DFT results

cubic Laves phase Ni$_2$Ca, +2.4% biaxial strain in the (001) plane; r2SCAN; mean density of states in a window of roughly ±0.2 eV centred on E$_F$ 0.897 states/eV per atom
monoclinic V$_3$TiO$_8$ (P2/m, monoclinic); r2SCAN; a 4.560 Å; b-axis lattice constant 2.868 Å; c-axis length 9.146 Å; mass density 4.563 g/cm³; average nearest-neighbor distance 1.908 Å; cell angle beta (conventional cell) 90.37 °
hexagonal Al$_2$H$_3$P$_3$O$_9$ (P6$_3$/m, hexagonal); PBE; mass density 2.423 g/cm³; average nearest-neighbor distance 1.526 Å; a 8.042 Å; c-axis length 7.192 Å; mean bond length between the Al site and its 6 nearest neighbours 1.916 Å; vs measured: a = 7.876, c = 7.124 Å (291 K, diffraction)
rhombohedral ordered Ba$_{0.5}$Sr$_{0.5}$ZrO$_3$ (R3m, rhombohedral), +0.75% biaxial strain in the (0001) plane; PBEsol; ε$_⊥$ (normal to the (0001) plane) -0.632 %
monoclinic ordered Hf$_{0.5}$Zr$_{0.5}$Se$_2$ (P2$_1$/m, monoclinic); PBEsol; first-shell ⟨d⟩ at the Se site 3.025 Å
orthorhombic ordered Sn$_{0.1}$Si$_{0.4}$Ge$_{0.5}$ (Imm2, orthorhombic), +4.5% shear strain between [001] and [100]; PBE; energy relative to the unstrained structure 8.801 meV/atom; shear stress component 2.661 GPa
tetragonal Co$_6$PtFe (P4/mmm, tetragonal); SevenNet-l3i5 (machine-learned potential); G$_{Hill}$ 83.17 GPa; Hill Young's modulus E$_H$ 220.2 GPa; elastic constant C$_{11}$ 270.3 GPa; elastic constant C$_{12}$ 152.9 GPa; elastic constant C$_{13}$ 190.6 GPa; elastic constant C$_{33}$ 277.2 GPa
orthorhombic AlY$_2$Si$_2$ (Immm, orthorhombic), +3% uniaxial strain along [010]; r2SCAN; volume per atom 21 Å³/atom; vs measured: unstrained AlY2Si2 (Immm): volume = 20.17 Å³/atom (diffraction)
rhombohedral InSb (indium antimonide) (R$\bar{3}$m, rhombohedral), at 2 GPa; PBEsol; mean density of states in a window of roughly ±0.2 eV centred on E$_F$ 0.550 states/eV per atom; avg. Fermi velocity v$_F$ 12.35 10⁵ m/s
SnHfO3 (Pm-3m); MACE-MPA-0 (machine-learned potential); speed of sound (longitudinal, polycrystalline) 5.681 km s⁻¹; transverse sound velocity v$_t$ of the polycrystalline aggregate 2.973 km s⁻¹; Debye temperature from elastic constants 408.8 K
corundum-type gallium oxide; r2SCAN; direction-averaged hole mass m$_h$ (harmonic mean) 1.368 m₀
hexagonal ordered W$_{0.5}$Mo$_{0.5}$SeTe (P$\bar{6}$m2, hexagonal), +2.4% biaxial strain in the (0001) plane; PW91; calculated bandgap energy 0.2 eV
orthorhombic Ta$_2$O$_5$ (tantalum pentoxide) (Pbam, orthorhombic); PBEsol; volume per atom 17 Å³/atom; vs measured: Ta2O5 (Pmmm): volume = 12.73 Å³/atom (diffraction)
tetragonal LaNbO$_4$ (lanthanum niobate) (P$\bar{4}$m2, tetragonal); MS2 (remark: doubtful: it includes the strain energy of another functional's geometry); enthalpy of formation -2.9 eV per atom
tetragonal In$_3$Au$_3$N$_2$Sb$_2$ (P4mm, tetragonal); PET-MAD-S 1.6 (machine-learned potential) (remark: without LO-TO splitting); highest Γ-point phonon frequency 502 cm^-1
trigonal Sn$_3$VS$_4$Se$_4$ (P$\bar{3}$m1, trigonal), -2% uniaxial strain along [1-100]; PBE+D3(BJ); net magnetization 0.1 μB per atom